Measurements on unstrained ZrO2 (monoclinic, P21/c) find a smallest direct gap of 5.3 eV (electron energy loss spectroscopy). We ran GW (G0W0 from PBE) on rutile-type zirconium oxide [#136] ((001)-plane biaxial strain: +3.6%) and found that its calculated smallest direct gap is 5.024 eV. We ran PBE+D4 on BiSb [P63mc] and found that its mean Fermi speed is 3.419 10⁵ m/s and its structural energy difference relative to the P2/m form is 205.5 meV atom⁻¹. We ran PBEsol on orthorhombic CdZn3O4 [#44] and found that its average volume per atom is 12.4 Å³ per atom. In the lab, PtSb (P63/mmc) shows a volume of 20.10 Å³/atom (diffraction). When NiAs-type PtSb is calculated with PET-OMAD-S (machine-learned potential), the average volume per atom is 20.6 Å³ per atom. We ran PBE+U on CaNiF5 [C2/c] and found that its lattice parameter a is 9.003 angstrom, its unit cell dimension b is 6.439 angstrom, its c-axis lattice parameter is 7.658 angstrom and its β angle of the conventional unit cell is 115.2 degrees. We ran PET-OMat-S (machine-learned potential) on rhombohedral Co3Au3O8 [#155] and found that its average volume per atom is 12.5 Å³ per atom. When AlB3N4 [P-4m2] (+3% biaxial strain in the (110) plane) is calculated with r2SCAN, the conduction-band effective mass is 0.47 m_0. When trigonal cesium hexafluorotitanate(IV) [#164] is calculated with r2SCAN, the calculated smallest direct gap is 5.511 eV. In experiments on unstrained GeO2 (rutile, P42/mnm), the optical gap is 5.35 eV (direct-allowed transition). When monoclinic germanium oxide [#15] ((001)-plane biaxial strain: +0.5%) is calculated with PBEsol+D3(BJ), the calculated bandgap energy is 3.48 eV. When rhombohedral Si5C4Ge [#160] is calculated with r2SCAN+rVV10, the DOS near EF (about ±0.2 eV) is 0.203 states/eV per atom. Experimentally, BP (F-43m) has a volume of 11.77 Å³/atom (diffraction). When zinc-blende boron monophosphide [#216] is calculated with r2SCAN+rVV10, the average volume per atom is 11.6 Å³ per atom. We ran PBE on orthorhombic Mn7FeNi8 [#69] (-1% uniaxial strain parallel to [100]) and found that its DOS near EF (about ±0.4 eV) is 0.805 states/eV per atom, its spin polarisation in the vicinity of the Fermi level is -47.64 %, its maximum site-projected spin moment is 3.456 μB, its total energy per atom referenced to zero strain is 0.184 meV atom⁻¹ and its uniaxial stress σ (positive in tension) is -0.666 GPa.